First-principles data

CsBr₂ (space group C2/m, monoclinic) by r²SCAN -> average volume per atom 45.3 Å³ per atom
CoPt₈ (space group I4/mmm, tetragonal), P = 10 GPa by PET-OMat-S (machine-learned potential) -> average volume per atom 14.6 Å³ per atom
antiperovskite Sr₃SnO by MS-PBEl -> average volume per atom 28.1 Å³ per atom
ordered La₂In₂Se₀.₅S₀.₅ (space group C2/m, monoclinic) by SevenNet-l3i5 (machine-learned potential) -> average volume per atom 29.4 Å³ per atom
In₃Al₂N₃P₂ (space group R3m, rhombohedral) by PET-OMat-S (machine-learned potential) -> average volume per atom 17.5 Å³ per atom
MgZrPdAg (space group F4̄3m, cubic) by DFT-LDA -> average volume per atom 17.1 Å³ per atom
Sr₃Ag₂Mg₂P₄ (space group P3̄m1, trigonal), ε_biax = +1% in the (101̄0) plane by HSE -> average volume per atom 23.7 Å³ per atom
MgY2ScP (space group P4/mmm) by SevenNet-0 (machine-learned potential) -> average volume per atom 28.1 Å³ per atom
Ti2Pd3Ag (space group P4mm) by MACE-MPA-0 (machine-learned potential) -> average volume per atom 16.1 Å³ per atom
GaAl₃N₃As (space group Cm, monoclinic), P = 2 GPa by SevenNet-0 (machine-learned potential) -> average volume per atom 13.5 Å³ per atom
NbRuNiAl (space group I4̄m2, tetragonal), P = 6 GPa by PET-OMat-S (machine-learned potential) -> average volume per atom 13.9 Å³ per atom
KSeO4 (space group P-1) by GGA-PBEsol -> average volume per atom 17.6 Å³ per atom
GaAl₃PN₃ (space group Pm, monoclinic) by PET-OMAD-S (machine-learned potential) -> average volume per atom 12.6 Å³ per atom
AcF2I (space group P-3m1), -0.8% uniaxial strain along [1-100] by HSE06+D3(BJ) -> average volume per atom 23.2 Å³ per atom
1T-PdSe₂ by revTPSS -> average volume per atom 19.8 Å³ per atom [experimental value: PdSe2 (Pbca): volume 21.20 Å³/atom (diffraction)]
MAX-phase Ti₂CGe by HSE -> average volume per atom 13.1 Å³ per atom